Computed values

| compound | symmetry | system | experiment | functional | remark | result |
|---|---|---|---|---|---|---|
| RbKCr2F8 | Pmmn | - | - | PBE+U | - | lattice parameter along the a axis 7.597 angstrom; b lattice parameter 7.617 angstrom; cell length c 6.375 angstrom |
| MnCoNi2 | F-43m | in the PdCoNi2 lattice | - | PBE | doubtful | electronic DOS in a window of about ±0.2 eV centered on the Fermi energy 1.347 states/eV per atom |
| willemite-II trisilicon tetranitride | - | - | Si3N4 (P63/m): electronic permittivity 4; Si3N4 (phase not stated): refractive index 2.1 (crystalline) | PBE | - | min. optical phonon freq. at Γ (imag. as negative) 277.1 1/cm; mean high-frequency relative permittivity 4.692; polarization-averaged long-wavelength refractive index 2.166; birefringence Δn (ne − no) 0.000 |
| AgIn | P-3m1 | biaxial ε∥ = +3%, (0001) plane | - | AM05 | - | atomic volume 21 A^3/atom |